First-principles data

Task: estimate the r2SCAN-L result for NaSrLaF6 [P3].
Answer: volume dependence of ¹⁹F nuclear shielding, Δσ/(ΔV/V) 0.98 ppm per % and largest NMR shielding tensor span among fluorine-19 sites 189 ppm

Q: What does r2SCAN give for CdInAsS(010) surface [Pca2_1]?
A: The ionization potential is 5.5 eV.

Task: estimate the r2SCAN+rVV10 result for Cs2Ga6Ge3Te14 [P-3m1].
Answer: bulk modulus B 24 GPa

Q: What does r2SCAN+DMFT at 600 K with a fixed double counting give for DyFe2Si2 [I4/mmm]?
A: The change in resistivity ρ on lowering the assumed scattering rate from Γ to Γ/10 is 28 % and the κ_e(600 K) from paramagnetic DMFT is 13.1 W/m-K.

Q: What does r2SCAN give for CaTm2Te4 [P2/m]?
A: The volume is 34 A^3/atom.

Q: What does r2SCAN give for MgGeTeO6 [P-31c]?
A: The ρ is 5.49 g/cm^3, the energy relative to competing phases is -5 meV per atom and the E_coh is 4.55 eV per atom.

Q: What does r2SCAN+U give for Li2BaMnV2O8 [P-3]?
A: The volume is 12 A^3/atom.
Experimentally, it has a volume of 12.64 Å³/atom (293 K, diffraction).

Task: estimate the r2SCAN result for CaLaCrTiO6 [Pc].
Answer: net spin moment 0.0 μB per atom

Task: estimate the r2SCAN result for LaCF [C2/m].
Answer: frequency of the highest optical mode at q = 0 neglecting LO–TO splitting 1478 cm-1

Q: What does r2SCAN+U give for Cu2MgO3 [Pmmn]?
A: The net spin moment is 0.0 μB per atom.

Q: What does r2SCAN give for β-NaGaO2?
A: The bulk modulus B is 82 GPa.

Task: estimate the r2SCAN+rVV10 result for Ta3NbB(041) surface [Cmcm].
Answer: E_surf 3.3 J m⁻²

Task: estimate the r2SCAN result for Cu2InAlO4 [P-3m1].
Answer: phonon thermal conductivity κ_ph in the direction where it is highest, from the Boltzmann equation with r2SCAN at 300 K 21.32 W/m-K and r2SCAN isotope effect P = (κ_pure − κ_nat)/κ_nat on the lattice thermal conductivity at 300 K 1.4 %

Q: What does r2SCAN give for Sc6Fe2Al [Immm]?
A: The bulk modulus B is 70 GPa.

Task: estimate the HSE06+D3 result for gamma-Sb2O3.
Answer: net spin moment 0.0 μB per atom

Q: What does r2SCAN give for HfFeGe [P-62m]?
A: The volume is 16 A^3/atom.